ScAlN2 (I41/amd)
functional: MACE-MPA-0 (machine-learned potential)
V/N: 10.0 Å3/atom

rock-salt GeSe
functional: GGA-PBE
V/N: 22.6 Å3/atom
experiment: GeSe (Pnma): volume 22.57 Å³/atom (diffraction)

rhombohedral Pt-Ru compound PtRu$_3$ (R-3m, #166), uniaxial strain ε = -4.5% along [1-100]
functional: GGA-PBE
V/N: 14.0 Å3/atom

zinc-blende SiGe
functional: GGA-PBE
V/N: 21.9 Å3/atom

orthorhombic tin germanide SnGe$_5$ (Imm2, #44)
functional: MACE-MPA-0 (machine-learned potential)
V/N: 25.1 Å3/atom

hexagonal Mg-Nb compound MgNb$_2$ (P6$_3$/mmc, #194)
functional: GGA-PBEsol
V/N: 17.8 Å3/atom

orthorhombic strontium tin nitride SrSn$_6$N$_8$ (Imm2, #44)
functional: r²SCAN
V/N: 18.6 Å3/atom

CdZnTe2 (P3m1)
functional: PET-OMat-S (machine-learned potential)
V/N: 32.9 Å3/atom

orthorhombic tin zirconium titanium oxide Sn$_2$ZrTiO$_6$ (Amm2, #38), biaxial ε$_∥$ = +1.5%, (001) plane
functional: GGA-PBE
V/N: 14.4 Å3/atom

cubic bismuth fluoride BiF$_3$ (Pm-3m, #221)
functional: PET-OMAD-S (machine-learned potential)
V/N: 23.1 Å3/atom
experiment: BiF3 (Fm-3m): volume 12.09 Å³/atom (295 K, diffraction)

monoclinic Hf$_2$ZrTiS$_2$Se$_6$ (Cm, #8), biaxial ε$_∥$ = -1.5%, (100) plane
functional: r2SCAN+D3(BJ)
V/N: 23.2 Å3/atom

triclinic MnFeB$_2$O$_6$ (P-1, #2)
functional: PBE+U
V/N: 9.4 Å3/atom